Experimentally, Zr2Ni (I4/mcm) at ambient pressure has a volume of 18.47 Å³/atom (diffraction). With EAM (force field), we obtain for tetragonal Zr2Ni [I4/mcm] (at 3 gigapascals) a cell volume per atom of 17.4 Å³ per atom. With PET-OMat-S (machine-learned potential), we obtain for ZrSiC2 [P3m1] a second-order elastic constant C11 of 270.1 GPa, a second-order elastic constant C12 of 90.31 GPa, a second-order elastic constant C13 of 86.88 GPa, a second-order elastic constant C33 of 329.7 GPa and a second-order elastic constant C44 of -47.15 GPa. Calculations on monoclinic Co3Ni2Si10 [C2/m] (+2% [001] uniaxial strain, lateral dimensions fixed) with DFT (PBEsol) yield an electronic density of states near the Fermi level (within about 0.4 eV) of 0.224 states/eV per atom, a strain-induced change in total energy of 5.236 meV per atom and a tension-positive uniaxial stress of 6.385 GPa. Calculations on GaScN2 [P3m1] with DFT (PBE) yield a calculated band-gap energy of 0.96 eV. With DFT (PBEsol), we obtain for orthorhombic FeNiB2 [Amm2] a cell parameter a of 2.990 angstrom, a unit-cell parameter b of 2.855 angstrom, a lattice constant c of 7.272 angstrom, a crystal density of 7.283 g cm⁻³, an avg. NN distance rNN of 1.951 angstrom and a min. Fe–1NN distance of 2.090 angstrom. With DFT (PBEsol), we obtain for rhombohedral Zr4WC5 [R-3m] (+2.4% strain applied along the [0001] axis) a cell parameter a of 3.230 angstrom, a lattice constant c of 40.81 angstrom, a crystal density of 8.224 g cm⁻³, an avg. NN distance rNN of 2.290 angstrom, a min. W–1NN distance of 2.221 angstrom and a longest W–X distance (X = first-shell neighbor) of 2.221 angstrom. In experiments on LaScO3 (Pnma) at ambient pressure, the volume is 13.31 Å³/atom (diffraction). With r2SCAN meta-GGA, we obtain for trigonal LaScO3 [P3m1] (at 2 gigapascals) a cell volume per atom of 13.7 Å³ per atom. With DFT (PBE), we obtain for rhombohedral ordered Ga0.75Al0.25Sb0.75As0.25 [R3m] (remark: doubtful) an electronic density of states near the Fermi level (within about 0.2 eV) of 0.034 states/eV per atom. With rev-vdW-DF2, we obtain for trigonal ordered MoS0.25Se0.25Te1.5 [P3m1] (under biaxial strain of +3% in the (10-10) plane) a direction-averaged in-plane stress σip (positive for tension) of 2.368 GPa. With r2SCAN meta-GGA, we obtain for orthorhombic HfSn2SiO8 [Pmmm] (under biaxial strain of +2% in the (001) plane) a harmonic average of the effective mass of holes over crystal directions of 2.038 m_0, a strain-induced change in total energy of 16.27 meV per atom and a direction-averaged in-plane stress σip (positive for tension) of 11.54 GPa. Calculations on tetragonal Ba2SbTaO6 [P4/mmm] (at 8 gigapascals) with DFT (PBE) yield a cell parameter a of 4.165 angstrom, a lattice constant c of 8.415 angstrom, a crystal density of 7.658 g cm⁻³, an avg. NN distance rNN of 2.212 angstrom and an average distance from the Ba site to its 12 nearest neighbors of 2.957 angstrom. With DFT (PBE), we obtain for monoclinic Bi4NO4Br [C2/m] (-3% strain applied along the [010] axis) a cell volume per atom of 19.6 Å³ per atom. With PET-OMat-S (machine-learned potential), we obtain for α-Rh2O3 (under biaxial strain of +3% in the (0001) plane) a cell volume per atom of 11.1 Å³ per atom. Calculations on rhombohedral KYS2 [R-3m] (+1.5% strain applied along the [11-20] axis) with HSE06@PBE yield a calculated direct gap Eg,dir of 4.179 eV. Calculations on NbWAl10 [P312] (+0.75% biaxial strain in the (0001) plane) with DFT (PBE) yield a strain-induced change in total energy of 1.339 meV per atom and a direction-averaged in-plane stress σip (positive for tension) of 1.721 GPa. In the lab, Ni (fcc, Fm-3m) shows a saturation moment per atom of 0.606 μB (0 K). With r2SCAN meta-GGA, we obtain for tetragonal Ni [I4/mmm] a net magnetic moment μ of 0.00 μ_B/atom. With DFT (PBE), we obtain for monoclinic Ti2SnMoS8 [C2/m] (shear strain of +5.4% between the [010] and [100] directions) a calculated band-gap energy of 0.00 eV. Calculations on trigonal TiSn3S7Se [P3m1] with PET-MAD-S 1.6+D3(BJ) (machine-learned potential) yield a cell volume per atom of 22.5 Å³ per atom. Calculations on Co2NiSi6 [P-3m1] with r2SCAN meta-GGA yield a formation energy per atom of -0.43 eV atom⁻¹. Calculations on orthorhombic PtV2O6 [Cmmm] with r2SCAN meta-GGA yield a highest spin magnetic moment among all atomic sites of 0.000 μ_B. With DFT (PBEsol), we obtain for NiAs-type MgS a relative energy E_rel (reference: P63mc structure) of -47.55 meV per atom. With rSCAN, we obtain for tetragonal ScNbO4 [P-4m2] (remark: doubtful: it includes the strain energy of another functional's geometry) a formation energy per atom of -3.26 eV atom⁻¹. With DFT (PBE), we obtain for rhombohedral CaTmCo7 [R-3m] a cell volume per atom of 14.3 Å³ per atom. As measured, unstrained Lu2O3 (cubic, Ia-3) has a band gap of 5.8 eV. With DFT (PBEsol), we obtain for A-type Lu2O3 [P-3m1] (under biaxial strain of +1.5% in the (0001) plane) a calculated direct gap Eg,dir of 3.733 eV.